Simulation summary

Calculations on rhombohedral Al4C3 (R-3m) (+1.2% uniaxial strain along [11-20]) with PET-OMAD-S (machine-learned potential) yield a volume per atom of 11.6 Å^3/atom. When unstrained Al4C3 (R-3m) is measured, the volume is 11.42 Å³/atom (diffraction).

Calculations on LaFe$_{2}$Ge (R-3m) with PET-OMat-S (machine-learned potential) yield a volume per atom of 19.2 Å^3/atom.